With HSE06, we obtain for monoclinic Cd5S3SeTe (Cm) a calculated largest energy gap near the Fermi level of 0.668 eV and a calculated ε(lowest unoccupied) − ε(highest occupied) of 0.668 eV.
With HSE06, we obtain for the neutral nitrogen vacancy (V_N) in r-boron nitride (R3m) (32-atom supercell) a calculated largest energy gap near the Fermi level of 2.844 eV, a calculated ε(lowest unoccupied) − ε(highest occupied) of 0.406 eV and a largest atomic spin magnetic moment of 0.096 μB. Measurements on undoped BN (3-layer polytype, R3m) find an optical gap of 5.95 eV (8 K, micro-photoluminescence).